Relaxed structures from a DFT study of interstitial O in ZnS (F-43m)

They can include metastable forms and reference structures, such as a clean host or a free molecule. Learned potentials proposed many of the starting structures, and made any amorphous part.

A periodic cell (OS27Zn27, charge +2), relaxed in DD-RSH-CAM with forces of up to 0.20 eV/Å left:
55
Lattice="-8.0852 0 8.0852 0 8.0852 8.0852 -8.0852 8.0852 0" pbc="T T T"
Zn -0.006 0.009 0.004
Zn -0.194 2.517 2.519
Zn -5.378 2.717 2.685
Zn -8.088 5.418 2.687
Zn -5.387 8.079 2.695
S -4.043 4.058 4.035
S -6.734 6.73 4.043
S -9.465 9.387 4.068
Zn -5.366 0.106 5.41
Zn -8.089 2.72 5.398
Zn -2.678 2.748 5.375
Zn -10.76 5.417 5.389
Zn -5.379 5.418 5.396
Zn -8.088 8.067 5.397
Zn -5.2 10.604 5.582
S -6.741 4.063 6.733
S -9.362 12.175 6.668
S -9.451 6.745 6.76
S -4.019 6.729 6.752
S -6.755 9.391 6.769
S -12.107 9.513 6.759
Zn -10.777 2.713 8.088
Zn -5.404 2.751 8.102
Zn -13.477 5.422 8.106
Zn -8.082 5.415 8.07
Zn -10.78 8.15 8.085
Zn -5.373 8.083 8.086
Zn -8.066 10.834 8.066
Zn -10.772 13.437 8.081
S -9.445 4.073 9.426
S -12.11 6.754 9.417
S -6.791 6.805 9.404
S -14.801 9.406 9.41
S -4.034 9.431 9.429
S -9.45 9.514 9.412
S -6.728 12.143 9.436
S -9.443 14.813 9.415
S -12.185 12.176 9.493
Zn -5.3 5.679 10.693
Zn -10.8 5.422 10.783
Zn -2.696 8.079 10.768
Zn -8.101 8.192 10.754
Zn -10.791 10.839 10.794
S -9.459 6.814 12.066
S -12.095 9.403 12.108
S -6.735 9.47 12.127
S -9.423 12.147 12.136
O -14.814 13.091 12.124
S -14.844 11.566 12.156
S -12.099 14.889 12.187
Zn -10.775 8.094 13.487
Zn -8.171 5.696 13.562
S -9.433 9.438 14.829
S -12.113 12.158 14.841
S -14.762 14.897 14.854

A periodic cell (OS27Zn27), relaxed in HSE06 with forces of up to 0.34 eV/Å left:
55
Lattice="-8.0852 0 8.0852 0 8.0852 8.0852 -8.0852 8.0852 0" pbc="T T T"
Zn -5.384 5.387 0.011
Zn -2.561 0.139 2.684
Zn -5.366 2.694 2.712
Zn -8.069 5.398 2.708
Zn -2.686 5.385 2.716
Zn -5.384 8.097 2.716
S -4.029 4.037 4.073
S -6.722 6.737 4.064
S -9.357 9.503 4.106
Zn -8.055 2.692 5.388
Zn -10.776 5.416 5.37
Zn -5.367 5.402 5.41
Zn -8.067 8.078 5.42
Zn -10.805 10.768 5.438
Zn -5.379 10.676 5.494
Zn -8.263 13.473 5.595
S -6.714 4.037 6.744
S -9.427 6.741 6.748
S -4.011 6.742 6.761
S -12.143 9.388 6.752
S -6.761 9.4 6.826
S -9.526 12.068 6.892
Zn -10.756 2.748 8.059
Zn -8.049 5.416 8.066
Zn -16.133 8.104 8.087
Zn -10.78 8.076 8.109
Zn -5.334 8.122 8.094
Zn -13.455 10.78 8.079
Zn -8.099 10.752 8.178
Zn -10.792 13.509 8.163
S -9.402 4.074 9.424
S -6.71 6.785 9.376
S -14.803 9.452 9.447
S -3.992 9.481 9.427
S -9.39 14.852 9.45
S -12.129 6.727 9.467
S -9.436 9.373 9.503
S -12.108 12.105 9.459
S -6.719 12.122 9.459
Zn -5.117 5.655 10.598
Zn -8.078 2.727 10.746
Zn -8.035 8.039 10.82
Zn -10.753 10.778 10.819
S -6.705 9.414 12.142
S -9.411 12.13 12.148
O -14.229 13.259 12.108
S -11.94 14.98 12.109
S -9.417 6.706 12.162
S -12.112 9.427 12.159
S -15.058 11.94 12.459
Zn -10.748 8.089 13.49
Zn -13.467 16.101 13.451
S -9.407 9.448 14.833
S -12.132 12.137 14.799
S -14.83 14.799 14.843

A periodic cell (OS27Zn27), relaxed in DD-RSH-CAM with forces of up to 0.12 eV/Å left:
55
Lattice="-8.0852 0 8.0852 0 8.0852 8.0852 -8.0852 8.0852 0" pbc="T T T"
Zn -5.392 5.381 0.012
Zn -2.547 0.152 2.683
Zn -5.365 2.692 2.716
Zn -8.066 5.404 2.711
Zn -2.687 5.389 2.717
Zn -5.379 8.09 2.712
S -4.024 4.034 4.07
S -6.719 6.741 4.066
S -9.34 9.52 4.101
Zn -8.053 2.691 5.388
Zn -10.773 5.415 5.363
Zn -5.362 5.403 5.409
Zn -8.074 8.077 5.42
Zn -10.802 10.762 5.439
Zn -5.381 10.679 5.499
Zn -8.258 13.46 5.598
S -6.713 4.04 6.738
S -9.433 6.735 6.748
S -4.012 6.743 6.761
S -12.147 9.384 6.754
S -6.763 9.394 6.822
S -9.533 12.063 6.899
Zn -10.756 2.748 8.05
Zn -8.05 5.415 8.062
Zn -16.131 8.107 8.087
Zn -10.778 8.078 8.111
Zn -5.333 8.121 8.099
Zn -13.453 10.782 8.078
Zn -8.097 10.749 8.177
Zn -10.802 13.505 8.173
S -9.413 4.081 9.415
S -6.713 6.783 9.379
S -14.795 9.45 9.447
S -3.987 9.483 9.426
S -9.39 14.853 9.447
S -12.13 6.72 9.454
S -9.436 9.377 9.506
S -12.119 12.103 9.473
S -6.724 12.118 9.464
Zn -5.125 5.664 10.619
Zn -8.066 2.745 10.731
Zn -8.043 8.036 10.823
Zn -10.759 10.774 10.826
S -6.709 9.411 12.138
S -9.406 12.127 12.142
O -14.227 13.248 12.118
S -11.934 14.99 12.109
S -9.415 6.699 12.169
S -12.123 9.423 12.161
S -15.048 11.95 12.451
Zn -10.751 8.087 13.488
Zn -13.47 16.1 13.452
S -9.408 9.442 14.827
S -12.13 12.146 14.797
S -14.831 14.798 14.841

A periodic cell (OS27Zn27, charge +1, atomic moments summing to 0.7 μB), relaxed in r2SCAN with forces of up to 0.32 eV/Å left:
55
Lattice="-8.0852 0 8.0852 0 8.0852 8.0852 -8.0852 8.0852 0" pbc="T T T"
Zn -5.41 5.391 0.021
Zn -2.533 0.166 2.52
Zn -5.406 2.722 2.694
Zn -8.056 5.391 2.693
Zn -2.709 5.393 2.693
Zn -5.398 8.085 2.698
S -4.055 4.039 4.036
S -6.742 6.737 4.048
S -9.409 9.455 4.057
Zn -8.084 2.698 5.417
Zn -2.746 2.685 5.38
Zn -5.396 5.394 5.385
Zn -0.097 5.376 5.412
Zn -8.07 8.09 5.389
Zn -2.711 8.094 5.401
Zn -5.405 10.758 5.397
Zn -10.608 5.209 5.564
S -6.732 4.043 6.746
S -4.061 6.738 6.739
S -12.192 9.379 6.692
S -9.405 6.752 6.774
S -6.762 9.439 6.751
S -9.512 12.105 6.756
Zn -8.085 0.017 8.091
Zn -5.392 2.703 8.093
Zn -8.091 5.368 8.094
Zn -2.739 5.41 8.097
Zn -10.832 8.081 8.08
Zn -5.399 8.098 8.058
Zn -8.134 10.785 8.081
Zn -2.702 10.779 8.081
S -9.449 4.03 9.434
S -12.146 6.726 9.434
S -6.803 6.793 9.393
S -14.818 9.431 9.435
S -4.069 9.442 9.426
S -9.509 9.453 9.416
S -6.758 12.106 9.419
S -9.396 14.805 9.408
S -12.182 12.187 9.494
Zn -5.693 5.306 10.702
Zn -8.089 2.696 10.765
Zn -8.181 8.108 10.763
Zn -10.831 10.793 10.797
S -9.465 6.739 12.134
S -12.145 9.427 12.14
S -6.813 9.466 12.075
S -9.393 12.089 12.112
S -11.567 14.761 12.078
S -14.895 12.085 12.186
O -13.143 14.825 12.169
Zn -5.695 8.181 13.574
S -9.435 9.43 14.83
S -12.154 12.117 14.833
S -14.899 14.77 14.86
